First-principles data

BLYP run on NaCl-type sodium bromide finished: ion-clamped dielectric constant = 2.74; vs lab value: electronic permittivity = 2.6
r2SCAN+D3 run on Pd(IO₃)₂ (palladium iodate) [Pbca] finished: mean atomic volume = 14.6 Å³/atom; vs lab value: volume = 14.76 Å³/atom (293 K, diffraction)
r2SCAN-L run on zinc-blende GaN [F-43m] finished: E_form = -0.56 eV atom⁻¹; vs lab value: GaN (P63mc): formation enthalpy = -160 kJ/mol (298 K, thermochemical tables)
GGA-PBE run on FeGe₂ (iron digermanide) [I4/mcm] finished: spin moment at the Fe site = 1.43 μB; vs lab value: ordered moment = 1 μB (for Fe, 4.2 K, approximate)
LAK run on A15 trimolybdenum silicide finished: mean atomic volume = 15.0 Å³/atom; vs lab value: volume = 14.58 Å³/atom (diffraction)
r²SCAN run on rock-salt CaTe [Fm-3m] finished: cell length a = 6.387 Å; vs lab value: a = 6.35 Å (NaCl type, 298 K)
HSE run on PrLuSe₃ [Cmcm] finished: cell length a = 4.038 Å, cell length b = 13.128 Å, c-axis length = 9.953 Å; vs lab value: a = 4.005, b = 12.996, c = 9.865 Å (193 K, diffraction, on the paper's own axes)
r2SCAN0 run on BiCu3O2(SeO3)2Cl [Pmmn] finished: E_form = -1.02 eV atom⁻¹